We ran MN12-SX on SrAg2PbCl6 (R-3) (-1.5% uniaxial strain along [1-100]) (remark: doubtful: the k-points may have missed a band edge, or a crossing of bands) and found that its theoretical Eg is 4.59 eV. When Zn2MgO3 (P3m1) is calculated with mBJ, the theoretical Eg is 3.06 eV. As measured, Zn2MgO3 (alloy, P63mc) has a band gap of 3.99 eV (film, optical transmission).